DFT results

[LDA+SOC] Ta2SiGe (Pmmm): average DOS within approximately ±0.2 eV of the Fermi level = 0.459 states/eV per atom
[PET-OMat-S+D3(BJ) (machine-learned potential)] Bi₃SbSe₃Te₃ (R3m): enthalpy of formation = -0.28 eV atom⁻¹
[PBE+U] NiBaKO₃ (Cmce): maximum local spin moment = 1.970 μ_B
[GFN1-xTB (tight binding)] Ga8P7Sb (Cm): isotropic shear modulus μ (Hill approximation) = 35.22 GPa, modulus of elasticity (Hill average) = 89.74 GPa
[r2SCAN+rVV10] Ni₃Pd₄ (R-3m): magnetic moment per atom = 0.57 μB/atom
[HSE06@PBE] CdZnGa4O8 (F-43m), +2.4% uniaxial strain along [110]: computed energy band gap = 3.48 eV
[MACE-MPA-0+D3(BJ) (machine-learned potential)] Al₅ScN₆ (R32): isotropic shear modulus μ (Hill approximation) = 107.1 GPa, modulus of elasticity (Hill average) = 274.9 GPa, single-crystal elastic constant C11 = 341.0 GPa, single-crystal elastic constant C12 = 223.4 GPa, single-crystal elastic constant C13 = 131.8 GPa, single-crystal elastic constant C33 = 284.4 GPa
[DFT (PBE)] HfSn₂GeN₄ (Cm): computed energy band gap = 1.33 eV
[SevenNet-0 (machine-learned potential)] TiZrHfN₃ (P3m1): bulk modulus B = 270 GPa
[GFN1-xTB (tight binding)] ZnPb₆Te₇ (R-3m) (remark: without LO-TO splitting): highest Γ-point phonon frequency = 171 cm-1
[TPSS] SnSrS₃ (Amm2), under 1.5 GPa pressure: average DOS within approximately ±0.2 eV of the Fermi level = 0.216 states/eV per atom
[PBE+U] FeCo₄SbO₈ (C2/m): length of lattice vector a = 10.48 Å, b = 6.012 Å, c lattice constant = 6.160 Å, cell angle beta (conventional cell) = 124.3 degrees
[LAK] orthorhombic NaBF₄ (remark: doubtful): reciprocal of the direction-averaged inverse hole effective mass = 7.254 m_e
[rev-vdW-DF2] ScGe₂GaTe₅ (P3m1): cell volume per atom = 28.0 Å3/atom
[DFT (PBE)] Nb₂TaHfN₄ (P2/m): average DOS within approximately ±0.2 eV of the Fermi level = 0.381 states/eV per atom
[hybrid DFT (HSE06)] IrRuLi₄O₆ (C2): computed energy band gap = 0.82 eV
[DFT (PBEsol)] orthorhombic ZnSb (Pbca): cell volume per atom = 23.8 Å3/atom [measured: volume 24.41 Å³/atom (diffraction)]
[MACE-MPA-0 (machine-learned potential)] HfZr4O10 (R-3m) (remark: without LO-TO splitting): highest Γ-point phonon frequency = 631 cm-1
[MACE-MPA-0 (machine-learned potential)] TiVO₃ (Pm-3m), under 4 GPa pressure: lowest zone-centre optic mode frequency (negative when imaginary) = -260.3 cm-1
[DFT (PBE)] Fe2Ni2O (Cmmm), -0.75% uniaxial strain along [001]: magnetic moment per atom = 1.51 μB/atom
[DFT (r2SCAN)] Zr₂CaSrO₆ (P4/mmm): enthalpy of formation = -3.53 eV atom⁻¹
[DFT-LDA] LuSi₂TaO₈ (I-4m2): ρ_calc = 7.044 g/cm3, nearest-neighbor distance averaged over all atoms = 1.707 Å, length of lattice vector a = 6.568 Å, c lattice constant = 5.903 Å, mean distance d_avg of the 8 nearest atoms from the Lu site = 2.236 Å
[SevenNet-0 (machine-learned potential)] TaNbCo6 (P4/mmm), -2.4% biaxial strain in the (100) plane: energy relative to the unstrained structure = 10.71 meV atom⁻¹, mean in-plane stress σ_∥ (positive = tensile) = -6.417 GPa
[PET-OMat-S (machine-learned potential)] Al₄Ni₂W₃ (C222): cell volume per atom = 14.4 Å3/atom
[SevenNet-0 (machine-learned potential)] SiGe (Imm2), +2% biaxial strain in the (001) plane, other dimensions held: energy relative to the unstrained structure = 8.609 meV atom⁻¹, mean in-plane stress σ_∥ (positive = tensile) = 3.005 GPa
[DFT (PBE)] GaSn3 (Fm-3m), at 3 GPa: average DOS within approximately ±0.2 eV of the Fermi level = 0.572 states/eV per atom
[PBE+D3(BJ)] MoWS₃Te (P3m1): cell volume per atom = 18.9 Å3/atom
[r2SCAN+D3(BJ)] GaCuBr₄ (P2/m) (remark: doubtful): reciprocal of the direction-averaged inverse hole effective mass = 1.561 m_e
[DFT (PBE)] Sn₂CdMgO₆ (R3): electron band mass = 0.22 m_e
[DFT (PBE)] MoHfS₄ (Pm): average DOS within approximately ±0.2 eV of the Fermi level = 0.531 states/eV per atom
[DFT (PBE)] BeCd2O3 (Imm2): ρ_calc = 6.060 g/cm3, nearest-neighbor distance averaged over all atoms = 1.857 Å, length of lattice vector a = 3.194 Å, b = 9.971 Å, c lattice constant = 4.850 Å, mean distance d_avg of the 4 nearest atoms from the Cd site = 2.219 Å
[vdW-DF-cx] Bi₄ZnCd (F222): cell volume per atom = 32.4 Å3/atom